* Mg2GaAl2InO8 (Cm): HSE calculated energy gap 4.3 eV
* La3FeGa3Ge2 (P-62m): HSE03 calculated energy gap 0.0 eV
* ordered Cd0.25Zn0.75S (R3m), (11-20) face, 5.8-Å-thick slab: HSE calculated energy gap 3.4 eV [expt.: Cd0.25Zn0.75S (alloy, P63mc): band gap 3.2 eV (film, optical absorption)]
* Hf5In2 (C2/m): HSE12s calculated energy gap 0.0 eV
* WSTe (R3m), 2D sheet, 4 monolayers: HSE06+D3 calculated energy gap 0.9 eV
* Ru3Ir (Pmmn): r2SCAN-L calculated energy gap 0.0 eV
* Sn3SiO8 (Immm): DD-r2SCANH calculated energy gap 4.4 eV
* YIn6, (100)-oriented slab, ca. 10 Å thick, outermost indium exchanged for gallium: HSE calculated energy gap 0.0 eV
* Cu2ZrTeS2 (C2/m): GGA-PBEsol calculated energy gap 0.0 eV
* Sc4S (R-3m), (10-11) face, 5.8-Å-thick slab: r2SCAN+rVV10 calculated energy gap 0.0 eV
* TiSi2C3 (Imm2), (010) face, 9.6-Å-thick slab: mTASK calculated energy gap 0.8 eV
* HfZrS2Te2 (Cm): HSE06+D3(BJ) calculated energy gap 0.3 eV